Computed values

When ScInN2 (space group Pmmn) (at 2 GPa) is calculated with HSE06+BSE, the BSE refractive index at 589 nm is 2.982. When tetragonal BaO2 (space group I4/mmm) is calculated with PBEsol, the mean atomic volume is 16.0 A^3/atom. As measured, BaO2 (I4/mmm) has a volume of 16.33 Å³/atom (diffraction). We ran Tersoff (force field) on 8H-silicon carbide (-3% [1-100] uniaxial strain) and found that its mean atomic volume is 10.2 A^3/atom. In experiments on unstrained SiC (8-layer polytype, P63mc), the volume is 10.34 Å³/atom (diffraction). When ordered MgSe0.5Te0.5 (space group R3m) is calculated with DD-PBE0, the computed energy band gap is 3.04 eV. We ran PBEsol on TaTiRu3 (space group Cmcm) (remark: without LO-TO splitting) and found that its highest Γ-point phonon frequency is 294 1/cm. When Cd5Hg2S6Se (space group Imm2) (+1% uniaxial strain along [100]) is calculated with r2SCAN, the mean atomic volume is 26.1 A^3/atom. When zinc-blende CdTe (space group F-43m) (+2.25% shear strain between [001] and [110]) is calculated with HSE06, the computed smallest valence-to-conduction band gap at the same k-point is 1.457 eV. As measured, unstrained CdTe (cubic, F-43m) has a band gap of 1.45 eV. When Ca2Au2PBi (space group P3m1) (external pressure of 4 GPa) is calculated with HSE06 (remark: without LO-TO splitting), the highest Γ-point phonon frequency is 236 1/cm.